MnSnCl6 (R3), +3% biaxial strain in the (0001) plane, other dimensions held | hybrid DFT (HSE06) | largest atomic spin magnetic moment 4.558 μB
Li3Zn4VO8 (#12) | DFT (r2SCAN) | largest atomic spin magnetic moment 0.000 μB
ZrVSe4 (Pc) | hybrid DFT (HSE06) | largest atomic spin magnetic moment 1.777 μB
Lu4CoGa12 (#229) | DFT-PBE | largest atomic spin magnetic moment 0.000 μB
Eu3Ag8B6 (#69) | PBE+U | largest atomic spin magnetic moment 6.780 μB
FeNiP (Pm), +1% biaxial strain in the (010) plane | DFT-PBE | largest atomic spin magnetic moment 2.031 μB | strain energy per atom 2.044 meV atom⁻¹ | average in-plane stress (tensile positive) 2.937 GPa
CuNiAs2O7 (#4) | DFT (r2SCAN) | largest atomic spin magnetic moment 1.700 μB
CrAlBr6, 2D slab | DFT-PBE | largest atomic spin magnetic moment 2.959 μB
CdFeNb2O7 (#46) | PBE+U | largest atomic spin magnetic moment 3.760 μB
LaCoIn3Ga (#63) | DFT-PBE | largest atomic spin magnetic moment 0.000 μB
LiNb2VO8 (#59) | PBE+U | largest atomic spin magnetic moment 0.000 μB
CdFeTe2 (#115) | DFT-PBEsol | largest atomic spin magnetic moment 3.120 μB
Ba2VOF6 (#9) | DFT (r2SCAN) | largest atomic spin magnetic moment 1.040 μB
BaYFe3O7 (Cmm2) | PBE+U | largest atomic spin magnetic moment 4.170 μB
CdCl2-type NiCl2, +2% (0001) biaxial strain, out-of-plane dimension fixed | DFT (LDA) | largest atomic spin magnetic moment 1.414 μB | strain energy per atom 6.456 meV atom⁻¹ | average in-plane stress (tensile positive) 2.771 GPa [expt.: unstrained NiCl2 (CdCl2 type, R-3m): ordered moment 2.11 μB (for Ni)]
Cs2MnSe2 (#72), lattice parameters set to Cs2MnTe2 values | DFT (r2SCAN) | largest atomic spin magnetic moment 4.421 μB
pyrochroite H2MnO2 (P-3m1) | PBE+D2 (remark: not the ground state) | largest atomic spin magnetic moment 4.204 μB [expt.: ordered moment 4.95 μB (for Mn, at a low temperature)]
O3-type NaVS2 | r2SCAN+rVV10 (remark: not the ground state) | largest atomic spin magnetic moment 1.853 μB
Gd2O2Se (#164), -0.75% [0001] uniaxial strain | DFT-PBEsol | largest atomic spin magnetic moment 6.776 μB | strain energy per atom 0.467 meV atom⁻¹ | axial stress under uniaxial loading (tensile positive) -1.135 GPa
Lu5Fe2In4 (#55) | DFT-PBE | largest atomic spin magnetic moment 1.650 μB
Cs4CdMn3F12 (#166) | DFT (r2SCAN) | largest atomic spin magnetic moment 4.600 μB
GaVCGe (#156), external pressure of 4.5 GPa | DFT (LDA) (remark: doubtful) | largest atomic spin magnetic moment 0.298 μB
CuZn2O3 (Cm) | DFT-PBEsol | largest atomic spin magnetic moment 0.255 μB
NiBi2HfO6 (R3) | DFT-PBEsol | largest atomic spin magnetic moment 1.583 μB